Computed values

Formula & Symmetry & System & Method & Remark & Ionization energy [eV] & observed \\
\hline
CdGeN2 (cadmium germanium nitride) & - & (11-20)-cut slab, thickness t ≈ 8 Å (ordered-cell indices), Pb substitution at the outermost Cd sites & HSEsol & - & 5.41 & - \\
O3PdSr2 & - & (001)-cut slab, thickness of about 13 Å, with substitution of the outermost Sr by Ca & DFT (PBEsol) & - & 3.66 & - \\
(100)-oriented ordered Ga0.6Al0.4P0.2Sb0.8 surface & Imm2 & thickness t = 4.2 Å & DFT (PBE) & - & 4.76 & - \\
Al2SeS & - & sheet & HSEsol & - & 6.59 & - \\
(11-20)-oriented delafossite CuO2Y surface & R-3m & thickness t = 5.3 Å & DFT (PBE) & - & 3.64 & - \\
CdSSeSn & R3m & two-dimensional crystal, 2-layer slab & rVV10 & doubtful & 5.30 & - \\
LaAgOS (lanthanum silver oxysulfide) & P4/nmm & (100) face, thickness t = 16.4 Å & PBE+D3(BJ) & - & 4.01 & - \\
InGa2As3 & Imm2 & (010) surface, 6.2 Å film & HSE03 & - & 5.29 & - \\
(110)-oriented beta-gallium mononitride surface & - & thickness t = 8.0 Å & DFT (r2SCAN) & - & 5.94 & GaN (P63mc): ionisation energy = 7.5 eV (p-type; sum of electron affinity and band gap) \\
(110)-oriented 3C-aluminium nitride surface & - & thickness t = 4.6 Å & PBE+D3(BJ) & - & 5.11 & AlN (P63mc): ionisation energy = 9.5 eV (air-exposed epitaxial film, unchanged after sputter and anneal, synchrotron ARUPS) \\
NaNCO & R3m & (11-20) surface, 3.5 Å film & DFT (PBEsol) & - & 6.63 & - \\
ordered AlTe0.5Se0.5 & - & two-dimensional crystal & PBE+D3(BJ) & doubtful & 5.24 & - \\
HfSiO4 & I41/amd & (110) surface, 7.0 Å film & HSE06@PBE & - & 9.13 & - \\
(11-20)-oriented ordered In0.5Ga0.5P0.5Sb0.5 surface & R3m & thickness t = 8.6 Å & PBE+D3(BJ) & - & 4.82 & - \\
(11-20)-oriented ordered Ga0.6Al0.4P surface & R3m & thickness t = 5.8 Å & revPBE & - & 5.33 & - \\
Nb2O5 & - & neutral Nb vacancy (5-fold site) in a sheet, 28-atom cell & DFT (PBEsol) & doubtful & 9.00 & - \\
(010)-oriented Br4TlY surface & Cmmm & thickness t = 5.2 Å & HSE06@PBE & - & 7.05 & - \\
(010)-oriented AlAs6Ga5 surface & Cm & thickness t = 12.2 Å & DFT (r2SCAN) & - & 5.30 & - \\
TiO2 (titanium(IV) oxide) & Pnma & (010) face, thickness t = 7.5 Å & DFT (PBEsol) & - & 7.75 & TiO2 (anatase, I41/amd): ionisation energy = 7.3 eV (valence band maximum relative to vacuum) \\
(110)-oriented zinc-blende cadmium(II) telluride surface & - & thickness t = 9.4 Å & PBE0@PBE & - & 6.13 & ionisation energy = 5.8 eV ((110) face) \\
(11-20)-oriented 2H-carborundum surface & - & 10.8 Å film with H-terminated surfaces & DFT (PBEsol) & - & 5.03 & - \\
strontiofluorite (strontium difluoride) & - & (110) face, thickness t = 10.4 Å & WC & - & 6.04 & SrF2 (Fm-3m): ionisation energy = 10.96 eV (printed as work function, Fermi energy plus half the gap) \\
(010)-oriented Cd3SSeTe surface & Imm2 & thickness t = 4.4 Å & DFT (PBEsol) & - & 5.46 & - \\
ordered Cd0.5Zn0.5Br2 & C2/m & two-dimensional crystal, layer count 1 & PBE+D3 & - & 7.23 & - \\
ThOS (thorium oxide sulfide) & P4/nmm & (100) face, thickness t = 5.9 Å & TPSS & - & 5.31 & - \\
(11-20)-oriented ordered Mg0.5Zn0.5Se surface & P3m1 & thickness t = 8.3 Å & DFT (PBE) & - & 5.97 & - \\
PbI2 & P63mc & sheet, 4 layers & r²SCAN+rVV10 & - & 6.40 & - \\
zinc-blende InSb & F-43m & (110) surface, 9.4 Å film & DFT (PBEsol) & - & 4.49 & ionisation energy = 4.77 eV (single crystal, (110) face, photoelectric threshold) \\
(110)-oriented zinc-blende indium monoarsenide surface & - & thickness t = 8.8 Å & HSE06+D3(BJ) & - & 5.29 & ionisation energy = 5.31 eV (single crystal, (110) face, 2.5e+15 carriers per cm³, 300 K, photoelectric emission) \\
LiAlS2 & R3m & (11-20) surface, 11.3 Å film & hybrid DFT (HSE06) & - & 6.63 & - \\
(11-20)-oriented ordered AlP0.5As0.5 surface & P3m1 & thickness t = 9.9 Å & hybrid DFT (HSE06) & - & 6.02 & - \\
ordered Zr0.5Ti0.5SnS4 & - & two-dimensional crystal & DFT (r2SCAN) & - & 6.81 & - \\